{"formula": "L21 AlCo2Zr", "xc": "DFT (r2SCAN)", "electronic DOS in a window of about ±0.2 eV centered on the Fermi energy [states/eV per atom]": 0.328, "mean Fermi velocity ⟨vF⟩ [10⁵ m/s]": 4.436, "spin polarisation near the Fermi level [%]": 95.03, "shear modulus (VRH average) [GPa]": 92.64, "E_VRH [GPa]": 234.9, "single-crystal elastic constant C11 [GPa]": 279.8}
{"formula": "ordered Mn2FeAl0.5Ga0.5", "sg": "Pmmm", "xc": "LDA (VWN)", "net spin moment [μB/atom]": 1.32}
{"formula": "ordered MgS0.5Se0.5", "sg": "I4_1/amd", "xc": "DFT (r2SCAN)", "calculated electronic band gap [eV]": 2.92}
{"formula": "Bi2AgCa", "sg": "P4/nmm", "xc": "DFT (LDA)", "atomic volume [Å³/atom]": 25.5}
{"formula": "MoNbHf4N6", "sg": "Amm2", "xc": "PBEsol+SOC", "electronic DOS in a window of about ±0.4 eV centered on the Fermi energy [states/eV per atom]": 0.330}
{"formula": "Zn4PbMgTe6", "sg": "P3m1", "case": "at the lattice parameters of MgHgZn4Te6", "xc": "DFT (PBEsol)", "calculated min. direct gap [eV]": 0.729}
{"formula": "Co3RhN", "sg": "Pm-3m", "xc": "PET-OMat-S (machine-learned potential)", "lowest optical phonon frequency at Γ (imaginary shown as negative) [cm^-1]": 110.6}
{"formula": "Cd2HgSSe2", "sg": "P-3m1", "xc": "DFT (r2SCAN)", "volumetric mass density [g cm⁻³]": 7.594, "average distance from each atom to its closest neighbor [angstrom]": 2.804, "cell parameter a [angstrom]": 3.979, "c-axis lattice parameter [angstrom]": 9.813, "mean distance between the mercury site and the 6 closest atoms [angstrom]": 2.868}
{"formula": "hcp Cd", "sg": "P63/mmc", "case": "at 3 GPa", "xc": "DFT (PBEsol)", "remark": "without LO-TO splitting", "highest Γ-point phonon frequency [cm^-1]": 131}
{"formula": "AlOsNbMg", "sg": "F-43m", "xc": "N12", "remark": "doubtful", "mh* (harmonic average over directions) [mₑ]": 0.515}
{"formula": "PdSe5SF2", "sg": "P1", "xc": "rev-vdW-DF2", "atomic volume [Å³/atom]": 21.5}
{"formula": "NiTiGeSi", "sg": "Pmn2_1", "xc": "PBEsol+DMFT", "max. long-lived d moment (PM state) [μB]": 0.019, "highest instantaneous on-site magnetic moment of the d electrons [μB]": 1.639, "quasiparticle mass renormalization": 1.143}
{"formula": "Bi4Sc2Ba3", "sg": "C2/m", "case": "-1.5% (100) biaxial strain", "xc": "DFT (PBEsol)", "energy difference ΔE with respect to the unstrained lattice [meV per atom]": 3.267, "average of the two in-plane principal stresses (tension taken as positive) [GPa]": -0.887}
{"formula": "Hg3S2Se", "sg": "P-4m2", "xc": "Stillinger-Weber (force field)", "remark": "without LO-TO splitting", "highest Γ-point phonon frequency [cm^-1]": 346}
{"formula": "Zn17Y2", "sg": "R-3m", "xc": "DFT (PBEsol)", "atomic volume [Å³/atom]": 15.1, "experimental value": "volume = 16.07 Å³/atom (diffraction)"}
{"formula": "Zn6NiIr", "sg": "Pmm2", "xc": "DFT (r2SCAN)", "volumetric mass density [g cm⁻³]": 10.13, "average distance from each atom to its closest neighbor [angstrom]": 2.566, "cell parameter a [angstrom]": 4.238, "lattice parameter b [angstrom]": 5.245, "c-axis lattice parameter [angstrom]": 4.743, "mean distance between the nickel site and the 12 closest atoms [angstrom]": 2.631}
{"formula": "In2AlSb3", "sg": "Imm2", "case": "-1% [100] uniaxial strain", "xc": "DFT (r2SCAN)", "cell parameter a [angstrom]": 5.918, "lattice parameter b [angstrom]": 35.36, "c-axis lattice parameter [angstrom]": 6.091, "volumetric mass density [g cm⁻³]": 6.482, "average distance from each atom to its closest neighbor [angstrom]": 2.916, "minimum distance from Al to its nearest neighbors [angstrom]": 2.809}
{"formula": "sinoite (Si2N2O)", "case": "+2.4% [100]/[001] shear strain", "xc": "TM", "energy difference ΔE with respect to the unstrained lattice [meV per atom]": 1.237, "shearing stress [GPa]": 1.387}
{"formula": "Co3FeGe", "sg": "Cmcm", "xc": "DFT (PBEsol)", "remark": "without LO-TO splitting", "highest Γ-point phonon frequency [cm^-1]": 300}
{"formula": "HfCu2SSe2", "sg": "C2/m", "xc": "hybrid DFT (HSE06)", "minimum distance from Se to its nearest neighbors [angstrom]": 2.402, "distance from selenium to the furthest atom in its first coordination sphere [angstrom]": 2.861}
{"formula": "Al2Cr5CN2", "sg": "R-3m", "xc": "DFT (r2SCAN)", "remark": "not the ground state", "volumetric mass density [g cm⁻³]": 5.374, "average distance from each atom to its closest neighbor [angstrom]": 2.126, "cell parameter a [angstrom]": 2.877, "c-axis lattice parameter [angstrom]": 45.76, "mean distance between the Cr site and its first-shell neighbors [angstrom]": 2.013}
{"formula": "ordered ScHf0.5Zr1.5Al3", "sg": "P1", "xc": "DFT (r2SCAN)", "calculated electronic band gap [eV]": 0.00}
{"formula": "CaYFe2O5", "sg": "P4/mmm", "xc": "PET-OMat-S (machine-learned potential)", "incompressibility [GPa]": 122}
{"formula": "MgNi8", "sg": "I4/mmm", "case": "at the lattice parameters of Ni8Al", "xc": "MACE-MPA-0 (machine-learned potential)", "shear modulus (VRH average) [GPa]": 81.10, "E_VRH [GPa]": 212.9, "single-crystal elastic constant C11 [GPa]": 322.6, "single-crystal elastic constant C12 [GPa]": 83.77, "single-crystal elastic constant C13 [GPa]": 159.2, "single-crystal elastic constant C33 [GPa]": 256.8}
{"formula": "ZnSc2LuN", "sg": "P4/mmm", "xc": "MACE-MPA-0 (machine-learned potential)", "ΔHf [eV atom⁻¹]": -0.95}
{"formula": "Cu3O2", "sg": "R-3m", "xc": "MACE-MPA-0 (machine-learned potential)", "ΔHf [eV atom⁻¹]": -0.53}
{"formula": "C12H12N2S2", "sg": "P-1", "xc": "rVV10", "ΔHf [eV atom⁻¹]": -0.08}
{"formula": "PtCo4Ti", "sg": "F-43m", "xc": "r2SCAN+rVV10", "remark": "doubtful", "electronic DOS in a window of about ±0.2 eV centered on the Fermi energy [states/eV per atom]": 1.101, "spin polarisation near the Fermi level [%]": -56.70, "shear modulus (VRH average) [GPa]": 83.76, "E_VRH [GPa]": 222.5, "single-crystal elastic constant C11 [GPa]": 320.6, "single-crystal elastic constant C12 [GPa]": 163.3}
{"formula": "Bi2PbTe2Se2", "sg": "P2/m", "case": "-1.5% [100] uniaxial strain", "xc": "revTPSS", "CBM effective mass [mₑ]": 0.25}
{"formula": "Ni2Co3RuSi4", "sg": "C2/m", "xc": "OFR2", "remark": "doubtful: it includes the strain energy of another functional's geometry", "energy per atom referenced to the P2/m atomic arrangement [meV per atom]": -14.78}
{"formula": "Ba3HfMn2O9", "sg": "P-3m1", "xc": "DFT (r2SCAN)", "calculated min. direct gap [eV]": 1.829}
{"formula": "ordered Mo0.5W0.5Co2Ni", "sg": "Cmmm", "case": "+2.4% (010) biaxial strain", "xc": "r2SCAN+rVV10", "calculated electronic band gap [eV]": 0.00}